DFT results

ScBi2SbSe2Te4 in Pm
functional: PBE+D3(BJ)
volume: 30.2 Å³ per atom

HgZnCd4SSe5 in P1
functional: DFT-PBE
volume: 28.1 Å³ per atom

rock-salt InTe
functional: PET-OMAD-S (machine-learned potential)
volume: 29.0 Å³ per atom
expt.: volume 29.22 Å³/atom (diffraction)

Ta2MgO6 in Amm2
functional: DFT-PBE
volume: 17.4 Å³ per atom
expt.: Ta2MgO6 (P42/mnm): volume 11.38 Å³/atom (diffraction)

Al2Ga2NSb3 in P-4m2
functional: DFT-PBEsol
volume: 23.7 Å³ per atom

zero-dimensional perovskite PbCs4Br6
functional: DFT-PBE
volume: 45.7 Å³ per atom
expt.: volume 42.74 Å³/atom (293 K, diffraction)

Al2InScZn2O8 in C2/m
functional: r2SCAN+rVV10
volume: 10.8 Å³ per atom

Ga3In9Se9TeS2 in P31m
functional: PBE+D3(BJ)
volume: 28.1 Å³ per atom

CuO in P4_2/mmc
functional: CHGNet 0.3.0 (machine-learned potential)
volume: 11.1 Å³ per atom
expt.: CuO (C2/c): volume 9.85 Å³/atom (diffraction)

rutile CrO2 in P42/mnm
functional: DFT-PBEsol
volume: 9.3 Å³ per atom
expt.: volume 9.50 Å³/atom (diffraction)

WSTe in R3m
functional: PET-OMAD-S+D3(BJ) (machine-learned potential)
volume: 19.4 Å³ per atom

RhIrBa2Sr2O8 in Amm2
functional: SevenNet-0 (machine-learned potential)
volume: 15.1 Å³ per atom

lonsdaleite Si
functional: GFN1-xTB (tight binding)
volume: 22.0 Å³ per atom
expt.: Si (Fd-3m): volume 20.02 Å³/atom (298 K, diffraction)

Sn2GeSe6 in C2/m
functional: PBE+D3(BJ)
volume: 24.5 Å³ per atom

CdPbCs2Cl6 in P4/mmm
functional: SevenNet-0 (machine-learned potential)
volume: 34.2 Å³ per atom

ReMo3S4Te4 in Pm
functional: PBE+D3(BJ)
volume: 20.4 Å³ per atom

TiNi2Al3 in P-3m1
functional: MEAM (force field)
volume: 14.2 Å³ per atom

AlB3As4 in P-43m
functional: PET-OMAD-S+D3(BJ) (machine-learned potential)
volume: 15.5 Å³ per atom

HfNb2CN2 in Imm2
functional: DFT-PBEsol
volume: 11.0 Å³ per atom

Mg2STe in P3m1
functional: DFT-PBEsol
volume: 27.5 Å³ per atom

VTa2C3 in I4/mmm
functional: PET-MAD-S 1.6 (machine-learned potential)
volume: 10.5 Å³ per atom

Al4Bi2ScLaO12 in P-42m
functional: DFT-PBEsol
volume: 10.4 Å³ per atom

GeSn3Si2N8 in Pm
functional: PET-OMat-S (machine-learned potential)
volume: 14.1 Å³ per atom

Sn3Se5S in R3
functional: PET-OMAD-S+D3(BJ) (machine-learned potential)
volume: 23.0 Å³ per atom